* CdHgSeTe [R3m], (11-20) surface, 6.8 Å film: PBE mean distance to the nearest neighbour 2.703 Å, distance between the film's outermost nuclei 5.133 Å, shortest distance between two atoms 2.633 Å
* monoclinic ZrO2: PBE volume 12.0 Å³ per atom; vs experimental value: volume = 11.74 Å³/atom (diffraction)
* GaScO3 [#155]: PBEsol electron effective mass 0.44 electron masses
* In4GaAlN6 [#156], oxygen on the nitrogen site (site 4 of 6), site fraction 1/18: LDA (remark: doubtful: it includes the strain energy of another functional's geometry) substitution energy -2.26 eV